GAM run on Ga5Al2P3Sb4 (space group R3m, rhombohedral), at 1.5 GPa finished: average volume per atom = 25.8 A^3/atom
WC run on Cs2SI2Cl2Br2 (space group Fmmm, orthorhombic) (remark: doubtful: it includes the strain energy of another functional's geometry) finished: E_form = -1.02 eV/atom
r2SCAN meta-GGA run on orthorhombic lanthanum scandate, uniaxial strain ∥ [010]: +2.4%, transverse dimensions constant finished: theoretical bandgap energy = 4.46 eV; vs experiment: unstrained LaScO3 (Pnma): band gap = 6.0 eV (onset of optical conductivity)
GGA-PBEsol run on YScInN3 (yttrium scandium indium nitride) (space group I4mm, tetragonal), +0.8% isotropic strain within the (001) plane finished: theoretical bandgap energy = 0.59 eV